{"compound": "ordered Ge0.5Si4.5C", "space_group": "P3m1", "system": "(0001) biaxial strain, ε = +2.25%", "method": "DFT-PBE", "DOS within ~0.4 eV of E_F [states/eV per atom]": 0.079, "strain energy E_s [meV/atom]": 9.754, "average in-plane stress (tensile positive) [GPa]": 3.958}
{"compound": "Co1 F6 Li1 V1", "space_group": "P321", "method": "DFT (r2SCAN)", "maximum site-projected spin moment [Bohr magnetons]": 2.770}
{"compound": "3R-tungsten disulphide", "method": "PBE+D3(BJ)", "cell volume per atom [Å^3/atom]": 17.4, "measured": "volume = 17.74 Å³/atom (diffraction)"}
{"compound": "C1 Si3", "space_group": "R3m", "method": "PBE+D3(BJ)", "remark": "without LO-TO splitting", "ω_max(Γ) [cm⁻¹]": 724}
{"compound": "Ba3 O9 Sn1 Ti2", "space_group": "Cmmm", "system": "at 10 GPa", "method": "DFT (r2SCAN)", "remark": "doubtful", "electron effective mass [m_0]": 1.96}
{"compound": "Ga3P2As", "space_group": "Cc", "method": "DFT-PBE", "cell volume per atom [Å^3/atom]": 22.1}
{"compound": "gallia", "space_group": "P3121", "method": "DFT-PBE", "calculated E_g^dir [eV]": 1.496, "measured": "Ga2O3 (β, C2/m): smallest direct gap = 4.9 eV (ARPES)"}
{"compound": "O6 Pb2 Sn1 Ti1", "space_group": "Pmm2", "system": "under uniaxial strain of +0.5% in the [100] direction", "method": "DFT-PBE", "directionally averaged hole effective mass (harmonic mean) [m_0]": 0.620, "strain energy E_s [meV/atom]": 0.135, "applied uniaxial stress (σ > 0 for tension) [GPa]": 0.542}
{"compound": "ordered PbS0.75Se0.25", "space_group": "Pmmm", "system": "(001) biaxial strain, ε = -2.4%", "method": "DFT (r2SCAN)", "maximum distance from S to its first-shell neighbors [Å]": 3.016, "(001) out-of-plane strain [%]": 1.872}
{"compound": "calcite-type nickel(II) carbonate", "system": "under uniaxial strain of +1% in the [11-20] direction", "method": "DFT-PBEsol", "magnetic moment [μB/atom]": 0.00}
{"compound": "ordered Ta0.5Nb0.5N", "space_group": "P-6m2", "method": "DFT-PBE", "remark": "without LO-TO splitting", "ω_max(Γ) [cm⁻¹]": 636}
{"compound": "Al1 As1 Ga2 P2", "space_group": "P3m1", "method": "optB88-vdW", "cell volume per atom [Å^3/atom]": 22.2}
{"compound": "W2Si3Ge", "space_group": "Amm2", "system": "+1.6% biaxial strain in the (001) plane", "method": "DFT-PBEsol", "cell volume per atom [Å^3/atom]": 14.2}
{"compound": "Mg1 Pb1 S6 Zr2", "space_group": "Pmm2", "method": "DFT-PBEsol", "cell length a [Å]": 4.325, "lattice parameter b [Å]": 9.963, "unit-cell edge length c [Å]": 6.291, "D_calc [g/cm³]": 3.714, "avg. NN distance r_NN [Å]": 2.437, "minimum first-shell distance around Zr [Å]": 2.318}
{"compound": "F1 H2 La1", "space_group": "P6/mmm", "system": "uniaxially strained by +2% along [11-20], zero transverse strain", "method": "HSE06@PBE", "calculated E_g^dir [eV]": 3.163}
{"compound": "Fe1 Ru1", "space_group": "Pm-3m", "system": "(001) biaxial strain, ε = +2%", "method": "DFT-PBEsol", "calculated energy gap [eV]": 0.00}
{"compound": "Ge1 O8 Si2 Zr1", "space_group": "P2/m", "system": "+2% biaxial strain parallel to (100), zero out-of-plane strain", "method": "rigid-ion Morse (force field)", "strain energy E_s [meV/atom]": 15.30, "average in-plane stress (tensile positive) [GPa]": 12.11}
{"compound": "ordered Hf0.5Zr0.5MoO4", "space_group": "C222", "method": "DFT-PBE", "magnetic moment [μB/atom]": 0.30}
{"compound": "Cu3 F10 Rb2 V1", "space_group": "C2/m", "method": "PBE+U", "ΔE_f [eV atom⁻¹]": -2.46}
{"compound": "Bi1 Li1 O12 V4", "space_group": "P-1", "system": "at 5 GPa", "method": "DFT (r2SCAN)", "cell length a [Å]": 4.947, "lattice parameter b [Å]": 6.717, "unit-cell edge length c [Å]": 7.029, "D_calc [g/cm³]": 5.012, "avg. NN distance r_NN [Å]": 1.770, "minimum first-shell distance around Li [Å]": 2.132}
{"compound": "sphalerite zinc(II) selenide", "method": "PET-MAD-S 1.6+D3(BJ) (machine-learned potential)", "incompressibility [GPa]": 63, "measured": "bulk modulus = 61.8 GPa"}
{"compound": "ordered WS1.5Se0.5", "space_group": "P-6m2", "system": "P-6m2 configuration, 15% heteroatomic pairs", "method": "DFT (LDA)", "remark": "doubtful: it includes the strain energy of another functional's geometry", "energy relative to the ordered P3m1 structure [meV/atom]": 2.172}
{"compound": "Ni2 Pd1 Pt1 Si4", "space_group": "Pm", "method": "DFT (r2SCAN)", "remark": "doubtful: it includes the strain energy of another functional's geometry", "ΔE_f [eV atom⁻¹]": -0.53}
{"compound": "actinium dihydride", "space_group": "Fm-3m", "system": "under uniaxial strain of -0.75% in the [111] direction", "method": "SevenNet-l3i5 (machine-learned potential)", "lowest optical phonon frequency at Γ (imaginary shown as negative) [cm⁻¹]": 705.1}
{"compound": "ordered Mg0.5Cd0.5Ga2O4", "space_group": "F-43m", "system": "under uniaxial strain of +2% in the [110] direction", "method": "PBEsol+D3", "calculated E_g^dir [eV]": 2.186}
{"compound": "ordered Sn0.25Si0.75C", "space_group": "P-43m", "system": "at 12 GPa", "method": "DFT-PBEsol", "lowest optical phonon frequency at Γ (imaginary shown as negative) [cm⁻¹]": 217.1, "ε_∞ (isotropic average)": 7.878, "orientationally averaged refractive index in the long-wavelength limit": 2.807, "birefringence n_∥ − n_⊥ relative to the optic axis": 0.000}
{"compound": "BaSrTi2O6", "space_group": "P4/mmm", "system": "-1% biaxial strain in the (110) plane", "method": "DFT (r2SCAN)", "electron effective mass [m_0]": 0.62}
{"compound": "P1 Ta1 V1", "space_group": "Pnma", "method": "DFT-PBE", "cell volume per atom [Å^3/atom]": 14.0}
{"compound": "Au1 In1 O2", "space_group": "R-3m", "method": "DFT-PBEsol", "incompressibility [GPa]": 136}
{"compound": "Rb2Ni2Ge2O7", "space_group": "P-31m", "method": "PBE+U", "cell length a [Å]": 5.312, "unit-cell edge length c [Å]": 6.896}
{"compound": "cubic perovskite calcium hafnium oxide", "method": "DFT (r2SCAN)", "remark": "doubtful", "directionally averaged hole effective mass (harmonic mean) [m_0]": 1.261}
{"compound": "Al2 As3 In5 P4", "space_group": "R3m", "method": "PET-OMat-S (machine-learned potential)", "remark": "without LO-TO splitting", "ω_max(Γ) [cm⁻¹]": 367}